{"compound": "CaZn2P2", "space_group": "P-3m1, trigonal", "system": "(0001)-plane biaxial strain: -1%", "method": "GGA-PBEsol", "remark": "without LO-TO splitting", "highest optical phonon frequency at Γ [1/cm]": 302}
{"compound": "Be2Ir4GaAl", "space_group": "R-3m, rhombohedral", "system": "(0001)-plane biaxial strain: -1.6%", "method": "PET-OMat-S (machine-learned potential)", "energy relative to the unstrained structure [meV per atom]": 7.736, "avg. in-plane stress (+ = tension) [GPa]": -6.210}
{"compound": "Ta5Nb", "space_group": "P2/m", "method": "GGA-PBEsol", "lowest optical phonon frequency at Γ (imaginary shown as negative) [1/cm]": 63.71}
{"compound": "Zr3Ga2", "space_group": "P4/mbm, tetragonal", "system": "(001)-plane biaxial strain: -1.5%", "expt.": "unstrained Zr3Ga2 (P4/mbm): a = 7.349, c = 3.692 Å (diffraction)", "method": "GGA-PBEsol", "unit-cell parameter a [Å]": 7.157, "c [Å]": 3.723, "ρ [g/cm3]": 7.193, "mean nearest-neighbour distance [Å]": 2.666, "shortest Zr–neighbor distance in the first coordination shell [Å]": 2.751, "maximum distance from Zr to its first-shell neighbors [Å]": 3.228}
{"compound": "SnSe2", "system": "2D form, +6% in-plane biaxial strain", "method": "GGA-PBE", "remark": "without LO-TO splitting", "highest optical phonon frequency at Γ [1/cm]": 223}
{"compound": "HfZrCN", "space_group": "P2/m", "method": "MACE-MPA-0 (machine-learned potential)", "mean atomic volume [A^3/atom]": 12.3}
{"compound": "NdAlO3", "space_group": "R-3c", "method": "HSEsol", "net magnetization [μB/atom]": 0.60}
{"compound": "monoclinic Nb6C5", "system": "under uniaxial strain of +2.4% in the [100] direction, other dimensions fixed", "method": "revPBE", "electronic density of states near the Fermi level (within about 0.4 eV) [states/eV per atom]": 0.362}
{"compound": "WAs2", "space_group": "C2/m, monoclinic", "method": "GGA-PBE", "electronic density of states near the Fermi level (within about 0.2 eV) [states/eV per atom]": 0.409}
{"compound": "Pt3Ga2Sb2", "space_group": "C2/m, monoclinic", "method": "GGA-PBE", "ρ [g/cm3]": 11.24, "mean nearest-neighbour distance [Å]": 2.594, "unit-cell parameter a [Å]": 12.75, "lattice parameter b [Å]": 3.973, "c [Å]": 6.488, "interaxial angle β in the conventional cell [°]": 119.5}
{"compound": "LiS2O2Cl", "space_group": "Imm2", "method": "r2SCAN+D3(BJ)", "electron band mass [m_0]": 2.06}
{"compound": "WP", "space_group": "P63/mmc, hexagonal", "method": "r²SCAN", "formation enthalpy [eV atom⁻¹]": -0.33}